As1 In5 Sb4 [R3m] was studied in PET-MAD-S 1.6 (machine-learned potential), where its formation energy from the elements equals -0.3 eV atom⁻¹. NaH [Fm-3m] (-2.4% uniaxial strain along [001]) was studied in PBE+D3(BJ) (remark: without LO-TO splitting), where its maximum zone-center phonon frequency (no LO-TO splitting) equals 658 cm^-1. As measured, unstrained NaH (Fm-3m) has a highest zone-centre phonon of 500.3 cm⁻¹ (powder, zone-centre TO phonon). Al2 Pt1 [I4/mmm] (biaxially strained by -3% in the (001) plane) was studied in PBE (remark: without LO-TO splitting), where its maximum zone-center phonon frequency (no LO-TO splitting) equals 420 cm^-1. S2 Sn1 [Fd-3m] (+2% [110] uniaxial strain) was studied in AM05 (remark: doubtful), where its one-third of the trace of the high-frequency dielectric tensor equals 6.866 and its polarization-averaged long-wavelength refractive index equals 2.620. Experiment gives unstrained S2 Sn1 (P-3m1) an electronic permittivity of 7.6 (in the basal plane, infrared reflectivity) and a refractive index of 2.85 (at 589 nm, middle principal value). Hg1 Mg2 O4 Zn1 [P4mm] (shear strain of +3.6% between the [110] and [001] directions) was studied in PBE (remark: doubtful), where its electronic density of states near the Fermi level (within about 0.2 eV) equals 0.034 states/eV per atom. Within PBE, Cu1 Pt1 [Cmmm] is found to have a mean atomic volume of 14 Å3/atom. Within PET-OMAD-S (machine-learned potential), a nanosheet of Ga2 Se1 Te1 is found to have an in-plane ⟨Y2D⟩ of 59.38 N/m. C3 Ge1 Si4 [P-43m] was studied in MACE-MPA-0 (machine-learned potential), where its mean atomic volume equals 13 Å3/atom.